DFT results

Calculations on MgGa2GeN4 in I-4 (+1.5% biaxial strain in the (110) plane) with PBE0@PBE yield a computed lowest direct band-gap energy E_dir of 3.612 eV.
With PBEsol0, we obtain for WMoO6 in P4mm a computed lowest direct band-gap energy E_dir of 1.859 eV.
Calculations on trigonal Ca2BaF6 in P-3m1 with HSE06@PBE yield a computed lowest direct band-gap energy E_dir of 8.996 eV.
Calculations on a 2D slab of MoSSe with DFT (PBE) yield a computed lowest direct band-gap energy E_dir of 1.701 eV.
Calculations on monoclinic ordered Sc0.75In0.25N in C2/m with PBE0 yield a computed lowest direct band-gap energy E_dir of 2.738 eV.
Calculations on orthorhombic ordered Sn0.5Ge0.5O2 in Cmmm with PBEsol0 yield a computed lowest direct band-gap energy E_dir of 3.445 eV.
Calculations on a 2D slab of zinc(II) iodide (ZnI2) with vdW-DF-C09 yield a computed lowest direct band-gap energy E_dir of 3.100 eV.
With HSE06 hybrid DFT, we obtain for trigonal TiSiC2 in P3m1 (-1.5% (0001) biaxial strain) a computed lowest direct band-gap energy E_dir of 2.204 eV.
With HSE06@PBE, we obtain for trigonal Al2GaAs3 in P3m1 (+1.6% [1-100] uniaxial strain) a computed lowest direct band-gap energy E_dir of 1.752 eV.
With r2SCAN meta-GGA, we obtain for CsTlTiH6 in P3m1 a computed lowest direct band-gap energy E_dir of 1.960 eV.
With HSE06@PBE, we obtain for PbZnNCl in P3m1 (+3% biaxial strain in the (0001) plane, other dimensions held) a computed lowest direct band-gap energy E_dir of 2.692 eV.
With GW (G0W0@PBEsol), we obtain for cubic BaBrI in F-43m a computed lowest direct band-gap energy E_dir of 6.013 eV. Experiment gives BaBrI (Pnma) a band gap of 5.58 eV (measured exciton peak).
With LAK, we obtain for a 2D slab of BiSbS3 a computed lowest direct band-gap energy E_dir of 1.703 eV.
Calculations on cubic gallium monoarsenide with GW (G0W0@PBE) yield a computed lowest direct band-gap energy E_dir of 0.996 eV. Experimentally, GaAs (F-43m) has a band gap of 1.42 eV (sphalerite, 298 K).
With r2SCAN+D3(BJ), we obtain for orthorhombic ordered Ga0.75Al0.25P in Amm2 (+1% (001) biaxial strain) a computed lowest direct band-gap energy E_dir of 1.875 eV.
Calculations on rhombohedral ordered Al1.5Ga0.5O3 in R3 with PBE0 yield a computed lowest direct band-gap energy E_dir of 7.540 eV. Measurements on Al1.5Ga0.5O3 (alloy, R-3c) find a band gap of 7.88 eV (film, XPS energy-loss onset).
With HSEsol, we obtain for chalcopyrite copper gallium ditelluride (using the CuAlTe2 cell parameters) a computed lowest direct band-gap energy E_dir of 1.276 eV. As measured, unstrained CuGaTe2 (I-42d) has a band gap of 1.2 eV.
With DFT (PBE), we obtain for monoclinic B8N7P in Cm (-0.8% [100] uniaxial strain) a computed lowest direct band-gap energy E_dir of 0.840 eV.
With PBE+D3(BJ), we obtain for trigonal ordered Mg0.25Zn0.75O in P3m1 (+1.5% (0001) biaxial strain) a computed lowest direct band-gap energy E_dir of 1.132 eV. When Mg0.25Zn0.75O (alloy, wurtzite, P63mc) is measured, the band gap is 3.8 eV (film, 300 K, optical absorption).
Calculations on TaNbV2O10 in Pm (+1% biaxial strain in the (100) plane) with DFT (PBE) yield a computed lowest direct band-gap energy E_dir of 1.726 eV.
With HSE06@PBE, we obtain for orthorhombic ditantalum pentoxide (Ta2O5) in Pmmn a computed lowest direct band-gap energy E_dir of 4.699 eV. When Ta2O5 (Amm2) is measured, the band gap is 4.0 eV (powder, diffuse reflectance).
With GW (G0W0@PBE), we obtain for hexagonal ordered In0.5Ga0.5Se in P-6m2 (+1.6% (0001) biaxial strain) a computed lowest direct band-gap energy E_dir of 0.986 eV.
Calculations on macedonite (lead(II) titanate) with B3PW91 yield a computed lowest direct band-gap energy E_dir of 3.802 eV.
Calculations on antifluorite disodium selenide (uniaxial [001] strain of +2%, laterally clamped) with GW (G0W0@PBE) yield a computed lowest direct band-gap energy E_dir of 3.383 eV.